Computed values

With PBE, we obtain for B2 CoHf (remark: not the ground state) a cell volume per atom of 16 A^3/atom. In experiments on CoHf (Pm-3m), the volume is 15.84 Å³/atom (diffraction).
With PBE, we obtain for LiSrLaSn3O9 [P3m1] a cell volume per atom of 14 A^3/atom.
Calculations on TlMnF3 [Pm-3m] (on the lattice of KMnF3) with r2SCAN yield a net spin moment of 1.0 Bohr magnetons per atom.
With RPBE, we obtain for CSiO₄ [P3̄m1, trigonal] a cell volume per atom of 14 A^3/atom.
Calculations on MgSnO₃ (magnesium tin oxide) [I4/mcm, tetragonal] with rVV10 yield a calculated minimum direct energy gap of 1.501 eV.
With r2SCAN, we obtain for LiPd₂Sb (lithium palladium antimonide) [Fm3̄m, cubic] a C44 of 56.09 GPa and an isotropic Poisson ratio (VRH) of 0.377.
With PBE, we obtain for GaAl₂Sb₂As [P3m1, trigonal] (remark: without LO-TO splitting) a highest Γ-point phonon frequency of 338 cm^-1.
With PBEsol, we obtain for Ba₂NdSbO₆ [R3̄, rhombohedral] (-1.2% uniaxial strain parallel to [0001]) a cell volume per atom of 15 A^3/atom. When unstrained Ba2NdSbO6 (Fm-3m) is measured, the volume is 15.59 Å³/atom (diffraction).
With r2SCAN+rVV10, we obtain for brucite (H₂MgO₂) a K0 of 61 GPa. Experiment gives it a bulk modulus of 41.5 GPa (brucite, 298 K).
With HSE06@PBE, we obtain for Na₂TaNbSe₆ (sodium tantalum niobium selenide) [R3, rhombohedral] a calculated minimum direct energy gap of 1.630 eV.
With PBEsol, we obtain for Au₄N₃Cl₃ [C2, monoclinic] a shortest Cl–X distance (X in the first shell) of 2.369 angstrom and a longest Cl bond length in the first coordination shell of 2.509 angstrom.
Calculations on Bi₄Te₂Se [R3̄m, rhombohedral] (+0.8% uniaxial strain parallel to [11̄00]) with PBE+D3 (remark: doubtful: the gap is so narrow that the bands may be crossed or inverted) yield a calculated band gap Eg of 0.1 eV.
With PBEsol, we obtain for La₃Ti₂N₃O₄ [I4̄m2, tetragonal] (-0.5% uniaxial strain parallel to [001]) a unit cell dimension a of 3.910 angstrom, a c-axis length of 20.43 angstrom, a crystal density of 6.576 g cm⁻³, an avg. NN distance rNN of 2.128 angstrom, a shortest N–X distance (X in the first shell) of 1.913 angstrom and a longest N bond length in the first coordination shell of 1.959 angstrom.
Calculations on 3C-SiC [F4̄3m, cubic] with PBEsol yield a calculated band gap Eg of 1.2 eV. In experiments on SiC (F-43m), the band gap is 2.3 eV.
With PET-OMat-S (machine-learned potential), we obtain for Cu2GaBiSe4 [I-4] a K0 of 53 GPa.
With r2SCANh, we obtain for CdHgV₂O₇ (cadmium mercury vanadium oxide) [C2, monoclinic] a calculated minimum direct energy gap of 3.474 eV.
With PET-MAD-S 1.6 (machine-learned potential), we obtain for CuInSe2 [P-4m2] (at 1.5 GPa) a lowest ω_opt(Γ) (< 0 if imaginary) of 49.82 cm^-1.
Calculations on TiIr3O8 [C2/m] (at 5 GPa) with PBEsol yield a longest Ir bond length in the first coordination shell of 2.001 angstrom and a relative volume change of -1.747 %.
Calculations on MoP (molybdenum phosphide) [P6₃/mmc, hexagonal] with MACE-MPA-0 (machine-learned potential) yield a cell volume per atom of 14 A^3/atom. Experimentally, MoP (P-6m2) has a volume of 14.35 Å³/atom (diffraction).
With PBEsol, we obtain for TiTaRu₂ intermetallic [P4/mmm, tetragonal] (external pressure of 8 GPa) an average DOS within approximately ±0.2 eV of the Fermi level of 0.727 states/eV per atom and a mean carrier speed at the Fermi energy of 3.297 10⁵ m/s.
With r2SCAN, we obtain for Li2GeS3 [Cmc21] a cell volume per atom of 20 A^3/atom.
Calculations on TaPtSi2 [P4/mmm] with PET-OMAD-S (machine-learned potential) yield a lowest ω_opt(Γ) (< 0 if imaginary) of 45.42 cm^-1.
With PBE, we obtain for RuRh intermetallic [Cmmm, orthorhombic] (remark: doubtful: it includes the strain energy of another functional's geometry) a formation energy of 0.4 eV per atom.
Calculations on TaTi3C4 [P-43m] with PBEsol yield an average DOS within approximately ±0.2 eV of the Fermi level of 0.363 states/eV per atom.